Cu2NiLa in R3m, no. 160 / HSE06 / calculated bandgap 0.00 eV
GaAuO2 in P6_3/mmc, no. 194 / WC / N(E) within ~0.2 eV of E_F 0.108 states/eV per atom
CdAgY2 in P4/mmm, no. 123, (001) biaxial strain, ε = +2.4% / BLYP / calculated bandgap 0.00 eV
SrCF in C2/m, -4.5% biaxial strain in the (001) plane, other dimensions held / HSE06 / calculated lowest direct band-gap energy E_dir 5.103 eV / E(ε) − E(0) 34.37 meV atom⁻¹ / half-trace of the in-plane stress tensor (compression negative) -7.379 GPa
PbTeS4 in P2/m, no. 10 / r²SCAN+rVV10 / N(E) within ~0.2 eV of E_F 0.227 states/eV per atom
Al4BSb5 in I-4m2 / HSE06 / mean atomic volume 26.9 Å3/atom
Sc2TiN3 in Cmmm / r²SCAN+D3(BJ) / N(E) within ~0.4 eV of E_F 0.212 states/eV per atom
CaGa2SSe3 in P1 / mBJ / conduction-band effective mass 0.41 m0
CuCoNb2 in I4/mmm, no. 139, uniaxially strained by +1.5% along [110] / r2SCAN / strain averaged over the two transverse directions -0.430 %
scheelite-type ScVO4 in I41/a, -0.8% uniaxial strain along [110] / HSE06 / calculated lowest direct band-gap energy E_dir 4.042 eV / E(ε) − E(0) 0.291 meV atom⁻¹ / longitudinal stress in uniaxial tension (+) or compression (−) -0.974 GPa; vs experiment: unstrained ScVO4 (I41/amd): optical gap 3.49 eV (77 K, lowest band of the luminescence excitation spectrum)
lead metastannate in C2/m, no. 12 / r²SCAN+rVV10 / strong optical absorption onset E_onset at 10 μm⁻¹ 3.216 eV / reflectivity at 589 nm 16.82 % / optical constant n at 589 nm 2.390 / k at 589 nm 0.000 / optical constant n at 193 nm 2.185 / k at 193 nm 1.104
Ga6Ba5 in P-6m2, no. 187 / PET-OMat-S (machine-learned potential) / formation enthalpy -0.39 eV/atom
SnGe4Se3Te2 in I4mm, no. 107, (110) biaxial strain, ε = +1% / MACE-MPA-0 (machine-learned potential) / E(ε) − E(0) 1.691 meV atom⁻¹ / half-trace of the in-plane stress tensor (compression negative) 1.005 GPa
full-Heusler AlFeCo2 / PBEsol / magnetic moment 1.23 μ_B/atom; vs experiment: saturation moment per atom 1.32 μB (low temperature compared to Tc, SQUID magnetometry)
cubic Mn7LaO12, P = 4 GPa / HSE06 / magnetic moment 1.40 μ_B/atom; vs experiment: Mn7LaO12 (C2/m): net moment 0.2 μB/atom (a remanent moment, at a low temperature, by magnetisation measurements, on a polycrystal)
Li2Pd3Sr in P6/mmm, no. 191 / PBEsol / mean atomic volume 17.2 Å3/atom